Computed values

tetragonal TiWSi (space group #129) | HISS | computed band gap 0.0 eV
tetragonal Fe6ZnSi (space group #123) | PBEsol+DMFT | computed band gap 0.0 eV
B3As2Sb (space group P3m1), -0.75% biaxial strain in the (10-10) plane | PBEsol | computed band gap 0.6 eV
RbK2NaCl4 (space group P2/m) | rSCAN | computed band gap 5.5 eV
Al8Sb5As3 (space group R3) | HSE06 | computed band gap 0.4 eV
orthorhombic NbVAl (space group #74) | HSE06 | computed band gap 0.0 eV
orthorhombic BaSI (space group #71) | TASK | computed band gap 3.7 eV
orthorhombic TaVGa (space group #74) | HSE06 | computed band gap 0.0 eV
tetragonal Rb2CdF4 (space group #139), -0.8% biaxial strain in the (001) plane | r2SCAN | computed band gap 4.6 eV
rhombohedral TiAs2S6 (space group #146) | SCAN0 | computed band gap 3.1 eV
NiPt3 (space group Pmmm), on the lattice of NiCu3 | PBEsol+DMFT | computed band gap 0.0 eV
orthorhombic Sc2Se2Te (space group #71), at 4 GPa | HSE06 | computed band gap 1.0 eV
TlHSnF6 (space group P1) | LDA | computed band gap 3.8 eV
monoclinic AlGaO3 | DD-r2SCANH | computed band gap 6.8 eV [experimental value: AlGaO3 (alloy, R-3c): band gap = 6.45 eV (film, XPS energy-loss onset)]
tetragonal La2PdSn (space group #123) | vdW-DF-C09 | computed band gap 0.0 eV
rhombohedral silicon monophosphide (space group #166), -2% biaxial strain in the (0001) plane | sX-LDA | computed band gap 0.7 eV [experimental value: unstrained SiP (Cmc21): band gap = 1.71 eV]
rhombohedral Ga2Al2AsSb3 (space group #160) | HSE03 | computed band gap 0.0 eV
tetragonal CGe2Si5 (space group #121), +2.25% shear strain between [110] and [001] | rSCAN | computed band gap 0.4 eV
SrSb2SnO6 (space group R3), +4.5% uniaxial strain along [0001], other dimensions held | rMGGAC | computed band gap 3.7 eV
monoclinic MgCdRh2Ge (space group #8) | PBEsol+DMFT | computed band gap 0.0 eV
rhombohedral MgCd4Te5 (space group #160) | r2SCAN | computed band gap 1.4 eV
Pb2CdSnTe4 (space group R3m) | HSE06 | computed band gap 0.4 eV
Ta4AuC2As (space group P-6m2) | LDA | computed band gap 0.0 eV
tetragonal Sc2Te (space group #139), -1.5% biaxial strain in the (001) plane | HISS | computed band gap 0.0 eV